Calculated properties

Task: estimate the SevenNet-l3i5 (machine-learned potential) result for fcc Ru.
Answer: volume 14.0 Å³ per atom
Experimentally, Ru (P63/mmc) has a volume of 13.57 Å³/atom (diffraction).

Q: What does DFT-HSE06 give for hexagonal SnCdS2 (P-6m2, hexagonal)?
A: The theoretical band gap is 0.00 eV.

Task: estimate the vdW-DF-C09 result for trigonal Sc2GeSb2S7 (P-3m1, trigonal).
Answer: volume 22.0 Å³ per atom

Task: estimate the DFT-PBEsol result for zinc-blende InP (+0.8% uniaxial strain parallel to [001]).
Answer: lowest optical phonon at the zone centre (negative if imaginary) 294.9 cm⁻¹

Q: What does DFT-PBEsol give for PbCa3O4 (C2/m)?
A: The volume is 14.6 Å³ per atom.

Q: What does MACE-MPA-0 (machine-learned potential) give for MoFe2B4 (Immm) (+0.75% uniaxial strain along [001])?
A: The volume is 8.2 Å³ per atom.
Measurements on unstrained MoFe2B4 (Immm) find a volume of 8.47 Å³/atom (diffraction).

Task: estimate the DFT-PBEsol result for a freestanding sheet of Hf3ZrSe7Te (both in-plane lattice constants changed by +1.2%).
Answer: energy relative to the unstrained cell 2.343 meV/atom and mean in-plane stress, positive in tension 0.850 N/m

Q: What does DFT-PBEsol give for orthorhombic MgAl2HfO6 (Imm2, orthorhombic)?
A: The mean electron effective mass is 1.00 electron masses.